Simulation summary

Formula & Symmetry & Case & Theory & VBM depth below vacuum [eV] & measured \\
\hline
tetragonal KO$_3$Te & I4, #79 & (100) facet & DFT (r2SCAN) & 6.05 & - \\
orthorhombic P$_3$Pd$_2$S & Pbcn, #60 & (100) facet & r2SCAN+rVV10 & 5.66 & - \\
monoclinic Ag$_3$Cu$_5$O$_4$ & C2/m, #12 & (10$\bar{1}$) facet & r2SCAN+U & 5.72 & - \\
YInN2 & R-3m & (10-14) surface & DFT (r2SCAN) & 3.96 & - \\
La2BeO4 & P21/c & (101) surface & DFT (r2SCAN) & 5.17 & - \\
rock-salt CaO & Fm$\bar{3}$m, #225 & (100) facet & DFT (r2SCAN) & 4.25 & - \\
rhombohedral BaF$_6$Ni & R$\bar{3}$m, #166 & (11$\bar{2}$0) facet, non-spin-polarized & DFT (r2SCAN) & 8.96 & - \\
trigonal KMg$_2$S$_2$ScSe$_2$ & P$\bar{3}$m1, #164 & (01$\bar{1}$2) facet & DFT (r2SCAN) & 5.00 & - \\
orthorhombic GeS & Pnma & (100) surface & r2SCAN+rVV10 & 5.07 & GeS (orthorhombic layered, Pnma): ionisation energy = 5.74 eV (XPS) \\
monoclinic LiO$_3$V & C2/c, #15 & (110) facet & DFT (r2SCAN) & 7.85 & - \\
tetragonal CuGaGe$_2$P$_4$ & I$\bar{4}$2m, #121 & (102) facet & DFT (r2SCAN) & 5.17 & - \\
orthorhombic Te$_2$Tl$_2$Zn & Ibam, #72 & (010) facet & DFT (r2SCAN) & 4.79 & - \\
SrSbO2Br & Cmcm & (010) surface & DFT (r2SCAN) & 6.09 & - \\
monoclinic Ca$_2$O$_5$Tl$_2$ & C2/m, #12 & (110) facet & DFT (r2SCAN) & 4.31 & - \\
NaMo2O4 & P-1 & (001) surface & DFT (r2SCAN) & 1.33 & - \\
Ag2ZnSnS4 & I-42m & (001) surface & r2SCAN+rVV10 & 5.29 & - \\
tetragonal BiLiS$_4$Sn & P4/nnc, #126 & (110) facet & r2SCAN+rVV10 & 5.91 & - \\
hexagonal O$_3$W & P6, #168 & (10$\bar{1}$0) facet & r2SCAN+U & 8.07 & - \\
LiBO2 & C2/m & (11-1) surface & DFT (r2SCAN) & 7.51 & - \\
Lu3InO6 & Ia-3 & (111) surface & DFT (r2SCAN) & 5.89 & - \\
rhombohedral BCrO$_3$ & R$\bar{3}$c, #167 & (10$\bar{1}$4) facet & DFT (r2SCAN) & 6.50 & - \\
tetragonal AlCuTe$_2$ & I$\bar{4}$2d, #122 & (110) facet & r2SCAN+rVV10 & 5.20 & - \\
monoclinic Al$_3$Te$_5$ & P2$_1$/c, #14 & (30$\bar{1}$) facet & DFT (r2SCAN) & 5.27 & - \\
tetragonal Sb$_2$SrZn$_2$ & I4/mmm, #139 & (103) facet & r2SCAN+rVV10 & 3.86 & - \\
monoclinic PtS$_4$Sn & P2/c, #13 & (100) facet & r2SCAN+rVV10 & 6.67 & - \\
cubic Br$_3$CsMg & Pm$\bar{3}$m, #221 & (211) facet & DFT (r2SCAN) & 7.22 & - \\
monoclinic Ag$_2$AsS$_3$ & Cm, #8 & (010) facet & DFT (r2SCAN) & 5.70 & - \\
trigonal ordered Ga$_{0.25}$Al$_{0.75}$As & P3m1, #156 & (11$\bar{2}$0) facet & DFT (r2SCAN) & 5.56 & - \\
monoclinic S$_6$Sb$_4$Se & P2, #3 & (001) facet & r2SCAN+rVV10 & 5.56 & - \\
orthorhombic BiCs$_2$LiO$_3$ & Pnma, #62 & (101) facet & DFT (r2SCAN) & 3.37 & - \\
trigonal Al$_2$BiInSb$_2$ & P3m1, #156 & (11$\bar{2}$0) facet & r2SCAN+rVV10 & 4.79 & - \\
monoclinic ordered In$_{0.8}$Ga$_{0.2}$N & P2$_1$, #4 & (10$\bar{2}$) facet & r2SCAN+rVV10 & 5.33 & - \\